When Be2Li2GeS (P4mm) is calculated with HSE06@PBE, the calculated smallest direct gap is 1.488 eV.

When rock-salt YN (Fm-3m) (+1.6% biaxial strain in the (001) plane) is calculated with PBE0, the calculated smallest direct gap is 2.322 eV. When unstrained YN (Fm-3m) is measured, the smallest direct gap is 1.45 eV (powder, optical absorption edge).

We ran LAK on SnZrGe4Si2O16 (Cm) (uniaxial [001] strain of -2.4%) and found that its calculated smallest direct gap is 3.312 eV.

We ran LDA on ordered Zn2Ge0.5Si0.5O4 (I-4) and found that its calculated smallest direct gap is 2.378 eV.

When ordered WSe1.25Te0.75 (Pm) is calculated with MS2, the calculated smallest direct gap is 0.981 eV.

We ran HSE06+D3(BJ) on Hg2Cd4SSe5 (P3m1) (biaxial ε_∥ = +0.8%, (11-20) plane) and found that its calculated smallest direct gap is 0.655 eV.

When SnPb2S2Se (P3m1) is calculated with revPBE, the calculated smallest direct gap is 0.368 eV.

When Al2InP2As (P3m1) is calculated with HSEsol, the calculated smallest direct gap is 1.661 eV.

We ran LAK on cubic perovskite cesium lead bromide and found that its calculated smallest direct gap is 2.390 eV.

When NbVNa2O6 (Fm-3m) is calculated with WC, the calculated smallest direct gap is 0.576 eV.

We ran HSE06 on rutile cobalt(II) fluoride and found that its calculated smallest direct gap is 5.017 eV and its maximum local spin moment is 2.630 μB. In the lab, it shows an ordered moment of 2.57 μB (rutile, powder, for Co, neutron diffraction).

We ran GW (G0W0 from PBE) on lithium iodide (P63mc) ((0001) in-plane biaxial strain of +2.4%, no out-of-plane cell relaxation) and found that its calculated smallest direct gap is 6.299 eV. In the lab, LiI (P63mc) shows an optical gap of 6.12 eV (film, exciton spectrum).